Calculations on Sr3PdO4 [Pmm2, orthorhombic] with r2SCAN yield a B0 of 100 GPa.
With r2SCAN+rVV10, we obtain for Sn(BF4)F [P2_1, monoclinic] a ΔHf of -2.84 eV per atom.
Calculations on InTe [R-3m, rhombohedral] with r2SCAN+rVV10 yield a crystal density of 5.60 g/cm³, a formation energy with respect to competing phases of -37 meV/atom and a cohesion energy of 3.01 eV per atom. Experiment gives InTe (tetragonal, I4/mcm) a density of 6.29 g/cm³.
With PBEsol, we obtain for MgZr2MoN4 [I-4m2, tetragonal] a crystal density of 6.88 g/cm³, a formation energy with respect to competing phases of 143 meV/atom and an electronic DOS g(EF) of 0.29 per eV per atom.
Calculations on Hf6Tl4B3 [P-3m1, trigonal] with r2SCAN yield a V/N of 19.6 A^3/atom.
Calculations on the (100) surface of beta-ThNi2P2 with RPBE yield a ΔE_H (RPBE) of -0.63 eV, a ΔE_N (RPBE) of -0.66 eV and a DFT-RPBE ΔΔE_ads(H − N) of 0.03 eV.
With r2SCAN+U+rVV10, we obtain for the (101) surface of Li2CuO2 [Immm] a specific surface energy of 0.76 J m⁻².
Calculations on N on O's site in Li2NdCuOSeS [P4/nmm] with the study of a defect (r2SCAN+rVV10, against HSE06's band edges) yield an energy of formation of the defect with the Fermi energy at the gap centre, in the growth limit that favours it of 2.13 eV.
With r2SCAN, we obtain for Na6MgCd8Al8P16 [P1, triclinic] a V/N of 21.2 A^3/atom.
Calculations on AgAlCr4Te8 [F-43m] with PBEsol yield a largest site-resolved magnetic moment of 2.89 μB, a saturation magnetic polarisation Js of 0.00 T and an energy of the lowest non-ferromagnetic order relative to the ferromagnetic state of -1 meV per magnetic atom.
With r2SCAN, we obtain for ZrCoSn [F-43m] a V/N of 19.4 A^3/atom. In the lab, ZrCoSn (P-62m) shows a volume of 17.48 Å³/atom (diffraction).
With r2SCAN, against HSE06's band edges, we obtain for interstitial Na in BiInO3 [Pna21] an EC − ED of 0.85 eV, an acceptor charge transition level referenced to the VBM of 3.44 eV and a distance of the deepest charge transition level from the closer band edge of 0.85 eV.